DFT results

According to MACE-MPA-0 (machine-learned potential), Ir3Si2 (space group P-3m1) (-1% biaxial strain in the (0001) plane) has a volume per atom of 14.3 Å^3/atom.

At the GGA-PBEsol level, CoAuInSb (space group Pmn2_1) shows a volume per atom of 19.3 Å^3/atom.

According to GGA-PBEsol, monoclinic barium bismuthate (space group C2/m) (uniaxial strain ε = -3% along [001]) has a volume per atom of 16.2 Å^3/atom. Measurements on unstrained BaBiO3 (C2/m) find a volume of 16.42 Å³/atom (diffraction).

At the EAM (force field) level, MoFe3 (space group P63/mmc) shows a volume per atom of 12.6 Å^3/atom.

At the HSEsol level, V2NbIr3 (space group P4/mmm) shows a volume per atom of 13.9 Å^3/atom.

At the GGA-PBEsol level, Cs3Rb3Bi2 (space group P3m1) (under biaxial strain of -0.8% in the (0001) plane) shows a volume per atom of 52.0 Å^3/atom.

According to r2SCAN+rVV10, TiMnTe4 (space group P-3m1) has a volume per atom of 27.2 Å^3/atom.

At the PET-OMAD-S (machine-learned potential) level, Cd3ZnS4 (space group C2/m) shows a volume per atom of 18.7 Å^3/atom.